{"formula": "gallium selenide", "case": "neutral selenium vacancy defect in a sheet, supercell of 36 atoms", "xc": "GGA-PBE", "electron affinity [eV]": 4.65}
{"formula": "GeSiO4", "sg": "C222_1, #20", "case": "(1 1 0) surface, 5.0 Å thick layer", "xc": "DFT-LDA", "electron affinity [eV]": 4.40}
{"formula": "hafnium silicate", "sg": "Cmmm, #65", "case": "(0 1 0) surface, 9.8 Å thick layer", "xc": "HSE06@PBE", "electron affinity [eV]": 5.08}
{"formula": "zinc-blende aluminum phosphide", "case": "(1 1 0) surface, 7.8 Å thick layer", "xc": "r²SCAN", "electron affinity [eV]": 4.27}
{"formula": "orthorhombic zinc germanium nitride", "case": "(0 1 0) surface, 9.6 Å thick layer", "xc": "GGA-PBEsol", "electron affinity [eV]": 4.40}
{"formula": "rhombohedral BiI3", "sg": "R-3", "case": "sheet, 4 layers", "xc": "HSE06+D3(BJ)", "electron affinity [eV]": 3.84}
{"formula": "Mg3Zn2O5", "sg": "C2/m", "case": "(100) surface, 4.3 Å film", "xc": "HSE06+D4", "electron affinity [eV]": 4.95}
{"formula": "WMoSTe3", "sg": "Cm", "case": "sheet, 2 layers", "xc": "r2SCAN+rVV10", "remark": "doubtful", "electron affinity [eV]": 4.46}
{"formula": "wurtzite GaN", "sg": "P63mc", "case": "(10-10) surface, 8.3 Å film", "measured": "electron affinity = 4.06 eV ((10-10) face, scanning tunnelling spectroscopy in vacuum)", "xc": "GGA-PBEsol", "electron affinity [eV]": 4.11}
{"formula": "BiSbTe3", "case": "atomically thin sheet", "xc": "r2SCAN+D3(BJ)", "remark": "doubtful", "electron affinity [eV]": 4.42}
{"formula": "ScIn2AlN4", "case": "(010) film, about 8 Å thick (on the ordered crystal's own axes), with P for the outermost N", "xc": "GGA-PBE", "electron affinity [eV]": 4.40}
{"formula": "cubic GeTe", "sg": "Fm-3m", "case": "(100) surface, 18.0 Å film", "measured": "GeTe (R3m): electron affinity = 4.2 eV (2e+20 carriers per cm³, from Al-Al2O3-GeTe junction, tunnelling)", "xc": "GGA-PBEsol", "remark": "doubtful: the cells may differ in a second way, such as a distortion that only some of them made, so their differences needn't come from the stated change", "electron affinity [eV]": 3.88}